Simulation summary

Hf2Cd [I4/mmm] by PET-OMat-S (machine-learned potential) -> V/N 22 Å3/atom
Si3C [R3m, no. 160], under uniaxial strain of -2% in the [0001] direction by GFN1-xTB (tight binding) (remark: doubtful: it relaxed to a cell whose proportions differ from the given one's by over 8%) -> V/N 16 Å3/atom
ordered Ge0.5Si0.5O2 [P-42_1m, no. 113], pressurized to 2.5 GPa by r2SCAN -> V/N 8 Å3/atom
Zn3S2Se [P3m1, no. 156], biaxially strained by +1% in the (0001) plane by PET-OMat-S (machine-learned potential) -> V/N 22 Å3/atom
CoMoW2 [Fm-3m, no. 225], under uniaxial strain of +0.8% in the [111] direction by EAM (force field) -> V/N 15 Å3/atom
TiNb3O8 [P2/m, no. 10] by MACE-MPA-0 (machine-learned potential) -> V/N 12 Å3/atom
PtIrW2 [Pmm2, no. 25] by PBE -> V/N 15 Å3/atom
Zn2Mg5O7 [C2/m, no. 12], biaxially strained by +3% in the (100) plane by MACE-MPA-0+D3(BJ) (machine-learned potential) -> V/N 10 Å3/atom
Ge9Sn2Si [Cm, no. 8], under uniaxial strain of -0.75% in the [001] direction by LDA -> V/N 24 Å3/atom
AlZr3C2 MAX phase [P6_3/mmc, no. 194] by PET-MAD-S 1.6 (machine-learned potential) -> V/N 16 Å3/atom
In9NiCoK [P-6m2, no. 187] by PBEsol -> V/N 23 Å3/atom
LiCsH4SO5 [Cm, no. 8] by PBE -> V/N 13 Å3/atom; vs expt.: volume = 12.84 Å³/atom (diffraction)
HfMoN2 [P-6m2] by optB88-vdW -> V/N 11 Å3/atom
CaSrSn2Se6 [Imm2] by SevenNet-l3i5 (machine-learned potential) -> V/N 28 Å3/atom
Ni2PdCo2 [R-3m, no. 166], biaxially strained by +1% in the (0001) plane by PBEsol -> V/N 12 Å3/atom
CdNiMn2 [P4/mmm, no. 123] by LDA -> V/N 13 Å3/atom
BaSrZr2O6 [Imm2], at 8 GPa by PBEsol -> V/N 14 Å3/atom
ordered FeS0.5Se0.5 [C222, no. 21] by PBE -> V/N 19 Å3/atom
MnCoNi6 [P4/mmm], -0.5% uniaxial strain along [001] by SevenNet-l3i5 (machine-learned potential) -> V/N 11 Å3/atom
SnGe2SiO8 [Pmmm, no. 47] by rigid-ion Morse (force field) -> V/N 10 Å3/atom
V5SrBa4O14 [P-3m1, no. 164] by PBE+U -> V/N 15 Å3/atom
Pb2SbPO6 [Fm-3m, no. 225] by r2SCAN -> V/N 13 Å3/atom
TiZrSn2O6 [Amm2, no. 38], biaxially strained by +1.5% in the (001) plane by SevenNet-0 (machine-learned potential) -> V/N 15 Å3/atom
ordered W0.5Mo0.5Si2 [P2, no. 3] by PET-OMat-S (machine-learned potential) -> V/N 14 Å3/atom